First-principles data

With r²SCAN+rVV10, we obtain for ZnCdPbO3 [P4mm] a mean atomic volume of 15.8 A^3/atom.
Calculations on Ru7Rh2Pt5 [P3m1] ((10-10) in-plane biaxial strain of +0.8%) with r2SCAN yield a mean atomic volume of 14.4 A^3/atom.
Calculations on HfZn2Ge [P4/mmm] with PET-OMat-S (machine-learned potential) yield a mean atomic volume of 16.6 A^3/atom.
With PBE, we obtain for Pt2PdGe2 [Amm2] (pressure: 2.5 GPa) a mean atomic volume of 16.2 A^3/atom.
Calculations on Sr4Co5As5 [Cmcm] with PBE yield a mean atomic volume of 20.3 A^3/atom.
With LAK, we obtain for SnSiO4 [P2] ((100) in-plane biaxial strain of +2.4%) a mean atomic volume of 14.5 A^3/atom.
With rev-vdW-DF2, we obtain for In4ISe2S [Cm] a mean atomic volume of 29.6 A^3/atom.
Calculations on Hf2NbMoN4 [P3m1] ((0001) in-plane biaxial strain of +0.8%) with PBE yield a mean atomic volume of 11.4 A^3/atom.
Calculations on VTaCSi [R3m] (-1% uniaxial strain along [0001]) with PET-MAD-S 1.6 (machine-learned potential) yield a mean atomic volume of 12.6 A^3/atom.
With PBEsol, we obtain for InGaSc2N4 [P3m1] a mean atomic volume of 13.8 A^3/atom.
Calculations on InGaSb2 [P3m1] with PBEsol yield a mean atomic volume of 31.6 A^3/atom.
With r2SCAN, we obtain for HfZrTiO6 [Imm2] a mean atomic volume of 10.3 A^3/atom.
With PBE, we obtain for NbSiC2 [P63mc] a mean atomic volume of 12.5 A^3/atom.
With PET-OMat-S+D3(BJ) (machine-learned potential), we obtain for CsLiClBr [R3m] a mean atomic volume of 29.0 A^3/atom.
Calculations on HfTi2SnO8 [Imm2] with PBE yield a mean atomic volume of 11.7 A^3/atom.
Calculations on KAg3Se2 [C2/m] with PET-MAD-S 1.6 (machine-learned potential) yield a mean atomic volume of 24.3 A^3/atom. In the lab, it shows a volume of 23.98 Å³/atom (diffraction).
Calculations on CaTi2Pb2 [P4/nmm] with MACE-MPA-0 (machine-learned potential) (remark: doubtful: it relaxed to a cell whose proportions differ from the given one's by over 8%) yield a mean atomic volume of 26.2 A^3/atom.
With PBE+U, we obtain for AgFe6VO12 [P-1] a mean atomic volume of 10.6 A^3/atom.
Calculations on Au3In [Pmmn] (under uniaxial strain of +1.6% in the [100] direction) with PET-MAD-S 1.6 (machine-learned potential) yield a mean atomic volume of 18.7 A^3/atom. When unstrained Au3In (Pmmn) is measured, the volume is 17.98 Å³/atom (diffraction).
With r2SCAN, we obtain for Nb3WC2 [Cm] a mean atomic volume of 13.6 A^3/atom.
With GFN1-xTB (tight binding), we obtain for Sn3Si5 [P3m1] a mean atomic volume of 25.7 A^3/atom.
Calculations on Cu3Zn2Al5 [Cm] (+1.2% uniaxial strain along [001]) with PET-OMAD-S (machine-learned potential) yield a mean atomic volume of 14.6 A^3/atom.
Calculations on LaYCr2O6 [R3] (pressure: 7.5 GPa) with PBE yield a mean atomic volume of 11.1 A^3/atom.
With MACE-MPA-0 (machine-learned potential), we obtain for ZrTi5 [P-6m2] a mean atomic volume of 18.3 A^3/atom.
Calculations on NaLuMn2O6 [Pmn21] with PBE+U yield a mean atomic volume of 10.4 A^3/atom.
Calculations on Ta2WCo9 [R3m] with PBEsol yield a mean atomic volume of 11.4 A^3/atom.
Calculations on silicon carbide [P-6m2] ((0001) in-plane biaxial strain of +3.6%) with rev-vdW-DF2 yield a mean atomic volume of 14.7 A^3/atom. Experimentally, unstrained SiC (51-layer polytype, R3m) has a volume of 10.34 Å³/atom (diffraction).
Calculations on Sr2ScReO6 [Fm-3m] (+2.25% biaxial strain in the (001) plane) with PBEsol yield a mean atomic volume of 13.1 A^3/atom.
Calculations on RuCoPd2Si8 [P4mm] with PBEsol yield a mean atomic volume of 14.6 A^3/atom.
With PBEsol, we obtain for PtNi2GeSi2 [Pmm2] a mean atomic volume of 12.9 A^3/atom.
With LDA, we obtain for TaVO5 [Pm] (pressure: 6 GPa) a mean atomic volume of 11.2 A^3/atom. Experiment gives TaVO5 (Pnma) at ambient pressure a volume of 16.19 Å³/atom (diffraction).
Calculations on LuAgZnP2 [P3m1] with SevenNet-0+D3(BJ) (machine-learned potential) yield a mean atomic volume of 18.3 A^3/atom.